Calculated properties

Calculations on U2Co3Al [P63/mmc] with PBE yield an average volume per atom of 14.6 Å³/atom.
With r2SCAN, we obtain for sodium metagallate [I-42d] an average volume per atom of 12.8 Å³/atom. Experimentally, NaGaO2 (Pna21) has a volume of 13.12 Å³/atom (diffraction).
With r2SCAN, we obtain for YMn3O6 [Pmc21] an average volume per atom of 10.3 Å³/atom.
With r2SCAN, we obtain for LaZrO2N [Pnma] an average volume per atom of 14.1 Å³/atom.